| Formula | Symmetry | Theory | Remark | Formation energy [eV/atom] | experiment |
|---|---|---|---|---|---|
| intermetallic TiAu₄ | Pnma, orthorhombic | PBEsol | - | -0.33 | - |
| intermetallic La₄Au₃Ag | Pmm2, orthorhombic | HSE06 | - | -0.70 | - |
| SbNi₇O₁₂ | Cm, monoclinic | PBE+U | - | -0.98 | - |
| intermetallic WAl₅ | R32, rhombohedral | MACE-MPA-0 (machine-learned potential) | - | -0.16 | - |
| Ti₄RuAlC₂ (titanium ruthenium aluminum carbide) | P6̄m2, hexagonal | r²SCAN | - | -0.74 | - |
| intermetallic Hf₆RhSn₂ | P6̄2m, hexagonal | r²SCAN | - | -0.50 | - |
| MgAuF5 | P-1 | HSE06 | - | -2.19 | - |
| intermetallic Ni₂In₃ | P3̄m1, trigonal | r²SCAN | - | -0.23 | formation enthalpy = -104 kJ/mol, or -0.215 eV per atom (at 298 K) |
| HgZnS2 | P63mc | PBEsol | - | -0.46 | - |
| TlSrF₃ (thallium strontium fluoride) | Pm3̄m, cubic | HSE06 | doubtful: two programs disagree under PBEsol | -3.05 | - |
| KLiInAs | R3m | MACE-MPA-0 (machine-learned potential) | - | -0.41 | - |
| intermetallic HfSn₂ | Cmcm, orthorhombic | optB88-vdW | doubtful: it includes the strain energy of another functional's geometry | -0.13 | - |
| In₂Ga₃NSb₄ | R3m, rhombohedral | MACE-MPA-0 (machine-learned potential) | - | 0.10 | - |
| intermetallic Nb₂WAl₁₂ | Cm, monoclinic | r²SCAN | - | -0.19 | - |
| PdRu8 | I4/mmm | LDA | doubtful: it includes the strain energy of another functional's geometry | 0.14 | - |
| PbHgSeTe | P3m1, trigonal | r²SCAN | - | -0.25 | - |